With PBEsol, we obtain for elpasolite Cs2KCuF6 ((111) biaxial strain, ε = -0.8%) an average volume per atom of 18 Å³ per atom.
Calculations on SrAu2Al3 (space group P6/mmm) with PBEsol yield an average volume per atom of 20 Å³ per atom.
Calculations on PdNi2Al (space group P4/mmm, #123) (2.5 GPa) with EAM (force field) yield an average volume per atom of 13 Å³ per atom.
Calculations on TiHf4AlC2 (space group P-6m2, #187) with HSE06 yield an average volume per atom of 17 Å³ per atom.
With r²SCAN, we obtain for LuAl2Ga2N5 (space group R3m, #160) an average volume per atom of 12 Å³ per atom.
With PBEsol, we obtain for D019 Fe3Ga (-0.8% strain applied along the [0001] axis) an average volume per atom of 11 Å³ per atom. Experiment gives unstrained Fe3Ga (Pm-3m) a volume of 12.67 Å³/atom (diffraction).
With HSE06, we obtain for CuAl2AsS2 (space group I-4m2, #119) an average volume per atom of 20 Å³ per atom.
Calculations on PtPdCuSn (space group I-4m2) with HSE06 yield an average volume per atom of 15 Å³ per atom.